Simulation summary

| Compound | Symmetry | System | Functional | Result | expt. |
|---|---|---|---|---|---|
| ScMoB4 | Pbam | - | G0W0 with spin-orbit coupling | calculated electronic band gap 0.38 eV | - |
| NaLi5Zn3Se3S3 | P31m | - | r²SCAN | E<sub>form</sub> -1.23 eV atom⁻¹ | - |
| Sn<sub>3</sub>GeSi<sub>4</sub> | P-43m, no. 215 | temperature: 300 | Boltzmann equation in PET-MAD, on a structure that the potential relaxed and DFT didn't | MLIP-BTE ⟨κ<sub>lat</sub>⟩ at 300 K 48.46 W/(m K); maximum directional lattice thermal conductivity κ<sub>lat</sub> at T = 300 K (BTE with MLIP force constants) 48.46 W/(m K); smallest eigenvalue of κ<sub>lat</sub> (ML potential, phonon BTE, T = 300 K) 48.46 W/(m K); lattice thermal conductivity anisotropy ratio κ<sub>max</sub>/κ<sub>min</sub> at 300 K (BTE, machine-learned potential) 1.00; isotopically pure mean κ<sub>L</sub> at 300 K (MLIP, BTE) 55.73 W/(m K); MLIP-BTE average phonon linewidth normalized by frequency at 300 K 0.24 % | - |
| Zn2Pt2SnO8 | Pm | - | Boltzmann equation in r²SCAN | fraction of the phonon thermal conductivity carried by interband tunneling at 300 K (r2SCAN BTE) 1.98 %; maximum-to-minimum directional phonon thermal conductivity ratio at 300 K from the r²SCAN functional 3.6; lattice thermal conductivity along the least conductive direction at 300 K (r2SCAN) 7.91 W/(m K); mode-averaged phonon linewidth normalized by frequency at 300 K with the r2SCAN meta-GGA 0.9 %; average κ<sub>L</sub> at 300 K (BTE, r2SCAN) 16.12 W/(m K) | - |
| Zn<sub>2</sub>Ru<sub>5</sub>Te<sub>12</sub> | Pmn2<sub>1</sub>, no. 31 | - | r²SCAN+rVV10 | bulk modulus B<sub>0</sub> 99 GPa | - |
| HfTiGe<sub>4</sub> | F222, no. 22 | - | r²SCAN | mass per unit volume 8.53 g/cm3; energy above the convex hull of competing phases 92 meV per atom; cohesion energy 4.82 eV atom⁻¹; electronic density of states at the Fermi level N(E<sub>F</sub>) 0.34 per eV per atom | - |
| PoO<sub>2</sub> | P6<sub>3</sub>/mmc, no. 194 | - | r²SCAN | average volume per atom 30.5 Å³ per atom | PoO2 (Fm-3m): volume 14.93 Å³/atom (diffraction) |
| TiO(SeO<sub>3</sub>) | C2/m, no. 12 | - | r²SCAN+D4 | average volume per atom 13.4 Å³ per atom | - |
| ScHfTi | P-6m2, no. 187 | - | r²SCAN, from the Fermi surface | directionally averaged Drude plasma energy 2.66 eV | - |
| Zr<sub>2</sub>TaNb<sub>6</sub>Pb | P4/mmm, no. 123 | - | isotropic Eliashberg theory in r²SCAN | superconducting critical temperature T<sub>c</sub> from the isotropic Eliashberg equations 12.1 K | - |
| Pb3Cd2O8 | P4332 | - | r²SCAN | bulk modulus B<sub>0</sub> 78 GPa | - |
| Mg<sub>2</sub>AgB<sub>2</sub> | R-3m, no. 166 | - | r²SCAN | E<sub>form</sub> -0.13 eV atom⁻¹ | - |
| HfTa<sub>2</sub>Nb<sub>4</sub> | I4/mmm, no. 139 | - | r²SCAN | net magnetization 0.00 μ_B/atom | - |
| AcIn<sub>3</sub>(0001) | P6<sub>3</sub>/mmc, no. 194 | - | r²SCAN+rVV10 | work function Φ 3.46 eV | - |
| BaWC<sub>2</sub> | Pnma, no. 62 | - | TASK | calculated electronic band gap 0.00 eV | - |
| Y2O2(O2) | C2/m | - | r²SCAN | average volume per atom 12.9 Å³ per atom | Y2O2(O2) (P21/c): volume 17.16 Å³/atom (diffraction) |
| Na<sub>3</sub>Au<sub>5</sub>S<sub>4</sub> | Ccce, no. 68 | - | HSE | calculated electronic band gap 2.95 eV | - |
| ZnBeSi<sub>2</sub>N<sub>4</sub> | I-4, no. 82 | - | r²SCAN | bulk modulus B<sub>0</sub> 225 GPa | - |
| CoFe3(PO4)4 | Pm | - | r²SCAN+U | shear modulus 53 GPa; Young modulus 124 GPa | - |
| NaMoO<sub>3</sub> | P-1, no. 2 | - | r²SCAN | average volume per atom 12.6 Å³ per atom | - |
| KNa<sub>2</sub>CaFe<sub>2</sub>(PO<sub>4</sub>)<sub>3</sub> | C2/c, no. 15 | - | r²SCAN+U | wavenumber of the softest optical phonon 41 1/cm | - |
| Fe2Se3S | P21 | (001) surface, no spin | r²SCAN+rVV10 | ionization potential 5.15 eV | - |
| Ti<sub>2</sub>PoO<sub>6</sub> | C2/c, no. 15 | - | HSE | E<sub>form</sub> -2.43 eV atom⁻¹ | - |
| ZnGa<sub>2</sub>GeN<sub>4</sub> | I-4, no. 82 | - | r²SCAN | mass per unit volume 6.08 g/cm3; energy above the convex hull of competing phases 18 meV per atom; cohesion energy 4.22 eV atom⁻¹ | - |